monoclinic BiSbO4: theory against experiment

Volume
- calculated, r²SCAN: 14.21 Å³/atom
- calculated, GGA-PBE: 13.85 Å³/atom
- calculated, SevenNet-0 (machine-learned potential): 14.02 Å³/atom
- experiment: 12.86 Å³/atom (293 K, diffraction)